{"compound": "ordered Hg0.75Zn0.25Te", "space_group": "Amm2, orthorhombic", "method": "SOGGA11", "remark": "without LO-TO splitting", "top optical phonon [cm-1]": 165}
{"compound": "lead niobate", "space_group": "C2/m, monoclinic", "system": "ε_biax = -1.5% in the (001) plane", "method": "HSE06", "remark": "without LO-TO splitting", "top optical phonon [cm-1]": 861}
{"compound": "SrNiGeZn2", "space_group": "Cmcm, orthorhombic", "method": "HSE06", "remark": "without LO-TO splitting", "top optical phonon [cm-1]": 242}
{"compound": "Ga7Sb5As2", "space_group": "R3m, rhombohedral", "system": "under 2 GPa", "method": "PET-OMAD-S+D3(BJ) (machine-learned potential)", "remark": "without LO-TO splitting", "top optical phonon [cm-1]": 268}
{"compound": "LiYAuAl", "space_group": "F-43m", "method": "vdW-DF", "remark": "without LO-TO splitting", "top optical phonon [cm-1]": 325}
{"compound": "Sr2OI2", "space_group": "Ibam", "system": "+2% biaxial strain in the (100) plane", "method": "r2SCAN", "remark": "without LO-TO splitting", "top optical phonon [cm-1]": 439}
{"compound": "Ga2Zn2MgSr", "space_group": "P-3m1, trigonal", "method": "PET-OMAD-S (machine-learned potential)", "remark": "without LO-TO splitting", "top optical phonon [cm-1]": 203}
{"compound": "α-quartz silicon(IV) oxide", "measured": "highest zone-centre phonon = 1157 cm⁻¹ (1.5 K, infrared reflectivity fit)", "method": "PET-OMAD-S (machine-learned potential)", "remark": "without LO-TO splitting", "top optical phonon [cm-1]": 1124}